First-principles data

Formula	Space group	Case	Theory	Remark	Result	expt.
Se4O9	R-3	-3% biaxial strain in the (0001) plane	r2SCAN+D3(BJ)-ATM	-	strain-induced change in total energy 8.579 meV per atom; average in-plane stress (σxx + σyy)/2 (tensile > 0) -4.464 GPa	-
L12 AlPt3	-	(001) biaxial strain, ε = -2.4%	MEAM (force field)	-	mean atomic volume 14.2 A^3/atom	-
rutile O2Ti	P4_2/mnm	-	AM05	without LO-TO splitting	highest-frequency Γ mode without LO–TO splitting 788 cm^-1	highest zone-centre phonon 828 cm⁻¹ (300 K, polarised Raman)
Ca3Cd2Se4Te	Cm	-	r2SCAN	-	ω_max(Γ) of the simulation cell 200.8 cm^-1	-
Br2CdF2Rb2	I4/mmm	-	BEEF-vdW	without LO-TO splitting	highest-frequency Γ mode without LO–TO splitting 225 cm^-1	-
antiperovskite Mg3NAs	Pm-3m	at 5 GPa	PBEsol0	-	calculated direct gap Eg,dir 2.998 eV	-
CS2Sc4	Cmmm	-	optB88-vdW	-	DOS near EF (about ±0.2 eV) 0.572 states/eV per atom	-
SZr2	P-3m1	-	LDA	-	enthalpy of formation -1.27 eV atom⁻¹	-
ordered InP0.4As0.6	R3m	-	PBE0+SOC	-	calculated direct gap Eg,dir 1.151 eV	InP0.4As0.6 (alloy, F-43m): band gap 0.79 eV (film, 77 K, photoluminescence)
CN3NbTa3	Pm	-	PBEsol	-	enthalpy of formation -1.09 eV atom⁻¹	-
GeHf	P6_3/mmc	-	PBEsol	-	mean atomic volume 19.3 A^3/atom	-
Ti3Pt2Al	P4/mmm	-	LDA	-	DOS near EF (about ±0.2 eV) 1.035 states/eV per atom	-